DFT results

compound; symmetry; system; theory; remark; result; measured
tetragonal LiYS2 (100) surface; I41/amd, tetragonal; 10.8 Å thick; EV93; -; ionization energy 5.09 eV; -
orthorhombic Cu2Au2In5Sn3; Fmm2, orthorhombic; -; BEEF-vdW; -; computed band gap 0.00 eV; -
Ni4Cu5; I4/mmm; (100) surface, 11.2 Å film; r2SCAN+rVV10; -; "density of states within about 0.2 eV of the Fermi level 0.670 states/eV per atom; spin polarisation near the Fermi level -45.72 %; largest spin moment on one atom 0.890 μB"; -
tetragonal ScAsTe (100) surface; P4/nmm, tetragonal; 7.8 Å thick; r²SCAN; -; surface energy 0.69 J/m²; -
cubic Pu4SbP3; Pm-3m, cubic; -; PET-OMat-S (machine-learned potential); -; "shear modulus (Hill average) 43.66 GPa; Young's modulus (Hill average) 107.8 GPa; highest zone-centre vibration of the computed cell 205.2 cm⁻¹; energy of mixing from PuSb and PuP in the Fm-3m structure 118.4 meV/atom; Poisson's ratio (Hill average) 0.234; longitudinal speed of sound in a polycrystal 3.551 km/s"; -
monoclinic Zr2Se3Te; Cm, monoclinic; isolated sheet, 2-layer stack; TASK; doubtful; ionization energy 5.27 eV; -
orthorhombic tantalum(V) oxide (Ta2O5); Cmmm, orthorhombic; -; r2SCANh; -; "computed widest gap near the Fermi level 3.444 eV; computed gap between filled and empty levels 3.444 eV"; Ta2O5 (Amm2): band gap = 4.0 eV (powder, diffuse reflectance)
rhombohedral SrNiCu2 (10-10) surface; R-3m, rhombohedral; 3.6 Å thick; WC; -; surface energy 1.72 J/m²; -